Simulation summary

Compound & Symmetry & System & Method & Remark & Result & experiment \\
\hline
ScCuS$_{2}$ & P3m1, No. 156 & (11$\bar{2}$0) surface plane, 3.7 Å film & DFT (PBE) & - & E$_{vac}$ − E$_{CBM}$ 3.69 eV & - \\
BiSb$_{3}$Se$_{6}$ & - & neutral missing Se atom (site 1 of 6) in a sheet, 20-atom cell & DFT (PBEsol) & - & E$_{vac}$ − E$_{CBM}$ 4.66 eV & - \\
CrCS & Pmn21 & (100) surface, 5.8 Å film & DFT (PBE) & doubtful: it includes the strain energy of another functional's geometry & E$_{surf}$ 0.48 J m⁻² & - \\
Li2O & Fm-3m & - & DFT-LDA & - & calculated band gap E$_{g}$ 4.81 eV & band gap = 8.0 eV \\
Al$_{3}$Ga$_{5}$Te$_{4}$Se$_{2}$S$_{2}$ & - & two-dimensional (2D) nanosheet & SevenNet-l3i5 (machine-learned potential) & - & E$_{f}$ -0.54 eV per atom & - \\
Hf$_{3}$TiO$_{8}$ & I$\bar{4}$2m, No. 121 & neutral F in an interstitial position, 24-atom cell & SCAN & - & net magnetic moment of the simulation cell (spin only) 1 Bohr magnetons; max. atomic spin moment m$_{s}$ 0.475 Bohr magnetons & - \\
MnVP$_{2}$ & Pmn2$_{1}$, No. 31 & (100) surface plane, 9.2 Å film & DFT (PBEsol) & doubtful & electron work function 4.56 eV & - \\
Mo$_{2}$WO$_{9}$ & Cmmm, No. 65 & - & PET-MAD-S 1.6 (machine-learned potential) & - & shear modulus (VRH average) 108.6 GPa; polycrystalline Young's modulus (Hill) 267.4 GPa; highest zone-center phonon frequency of the computed cell 895.8 cm⁻¹; Voigt-Reuss-Hill Poisson ratio ν$_{VRH}$ 0.231; v$_{L}$ (polycrystal) 8.017 km s⁻¹; v$_{t}$ (polycrystal) 4.742 km s⁻¹ & - \\
Na3HF2 & C2/m & - & DFT (PBE) & - & conduction-band effective mass 1.02 m0 & - \\
hexagonal CsMgCl3 & P63/mmc & - & DFT (PBE) & - & average volume per atom 30.0 Å³/atom & - \\
FeCoNi$_{2}$B$_{4}$ & Pm, No. 6 & substitutional Al on the Fe site, 1 in 4 & DFT-LDA & - & DOS within ~0.4 eV of E$_{F}$ 0.422 states/eV per atom & - \\
Al5P2As3 & Imm2 & (100) surface, 7.9 Å film & PW91 & doubtful: it includes the strain energy of another functional's geometry & E$_{surf}$ 0.78 J m⁻² & - \\